{"formula": "Li3PrSb2", "sg": "P-3m1", "case": "holes", "xc": "HSE06", "peak τ-scaled power factor σS²/τ at 300 K [×10¹⁰ W/(m K² s)]": 5.3, "peak τ-scaled power factor σS²/τ at 600 K [×10¹⁰ W/(m K² s)]": 19, "peak τ-scaled power factor σS²/τ at 900 K [×10¹⁰ W/(m K² s)]": 40}
{"formula": "AgCrSe2", "sg": "R3m", "xc": "r2SCAN and HSE06", "highest polar longitudinal optical phonon frequency [cm^-1]": 272}
{"formula": "orthorhombic CuS", "sg": "Cmcm", "xc": "r2SCAN", "average phonon frequency of the Cu atoms [cm^-1]": 127, "average phonon frequency of the S atoms [cm^-1]": 275}
{"formula": "RbLi2Ga2(BO3)3", "sg": "No. 13", "xc": "r2SCAN", "εs": 6.6}
{"formula": "Cu2GaAlS4", "sg": "I-42m", "xc": "r2SCAN", "V/N [Å3/atom]": 18.4}
{"formula": "monoclinic SmNbO4", "observed": "highest zone-centre phonon = 808.7 cm⁻¹ (polycrystal, Raman)", "xc": "r2SCAN", "remark": "without LO-TO splitting", "highest optical phonon frequency at Γ [cm^-1]": 810}
{"formula": "K2NaAlH6", "sg": "Fm-3m", "xc": "r2SCAN", "average second-order on-site IFC of K atoms [N/m]": 38, "average second-order on-site IFC of Na atoms [N/m]": 45, "average second-order on-site IFC of Al atoms [N/m]": 221, "average second-order on-site IFC of H atoms [N/m]": 59}
{"formula": "CaMgSi2O6", "sg": "No. 15", "case": "p-type transport", "xc": "HSE06 with spin–orbit coupling", "remark": "The holes are so heavy that they may hop rather than move in bands, which the calculation assumes", "S (300 K, doping 1e+18 cm⁻³) [uV/K]": 762, "S (300 K, doping 1e+19 cm⁻³) [uV/K]": 564, "S (300 K, doping 1e+20 cm⁻³) [uV/K]": 367, "S (300 K, doping 1e+21 cm⁻³) [uV/K]": 178}
{"formula": "SmRu2CP", "sg": "No. 63", "xc": "r2SCAN", "formation enthalpy [eV per atom]": -0.78}
{"formula": "BaCa2Te3", "sg": "No. 164", "case": "at 300 K", "xc": "r2SCAN+rVV10", "3rd-order/2nd-order force ratio in percent for thermal displacements with classical statistics": 21, "percent of heat-carrying phonon scattering due to four-phonon processes": 10, "coherences' conductivity κC as a percentage of total lattice thermal conductivity": 2}
{"formula": "La3Al2MoO9", "sg": "No. 164", "xc": "r2SCAN+U", "remark": "has imaginary modes", "most imaginary phonon frequency [cm^-1]": -197, "phonon cutoff frequency [cm^-1]": 829}
{"formula": "MoRu7", "sg": "No. 187", "xc": "r2SCAN", "ρ(300 K) [μΩ cm]": 13.0}
{"formula": "Ti2GeO6", "sg": "No. 136", "xc": "r2SCAN", "nearest-neighbour bond length d(Ge–O) [Å]": 1.88, "nearest-neighbour bond length d(Ti–O) [Å]": 1.94}
{"formula": "CuPSe4", "sg": "No. 15", "case": "p-type transport", "xc": "r2SCAN with spin–orbit coupling", "remark": "The undoped crystal's own electrons and holes change the coefficient by 10 μV/K or more up to 10¹⁸ per cm³ at 600 K and up to 10²⁰ at 900 K, and the second set's often at heavier doping and lower temperature too. Those values, of which some even have their sign reversed, hang on the gap, and on giving electrons and holes the same relaxation time. r2SCAN usually makes a gap too narrow. HSE06 gives these bands a gap of 1.24 eV", "S (900 K, doping 1e+18 cm⁻³) [uV/K]": -234, "S (900 K, doping 1e+19 cm⁻³) [uV/K]": -20, "S (900 K, doping 1e+20 cm⁻³) [uV/K]": 374, "S (900 K, doping 1e+21 cm⁻³) [uV/K]": 206}
{"formula": "LiNbO3-type ZnTiO3", "sg": "R3c", "case": "at 600 K", "xc": "r2SCAN", "median phonon mean free path for heat conduction [nm]": 14, "κ-weighted median phonon speed [km s⁻¹]": 3.6, "median heat-carrier lifetime [ps]": 3.5}
{"formula": "monoclinic La2ZnMnO6", "xc": "r2SCAN+U", "rms displacement of La along the a axis at 298 K [Å]": 0.072, "√⟨u_b²⟩ of La at 298 K [Å]": 0.075, "rms thermal displacement of La atoms parallel to c at 298 K [Å]": 0.073, "rms displacement of Zn along the a axis at 298 K [Å]": 0.070, "√⟨u_b²⟩ of Zn at 298 K [Å]": 0.070, "rms thermal displacement of Zn atoms parallel to c at 298 K [Å]": 0.073}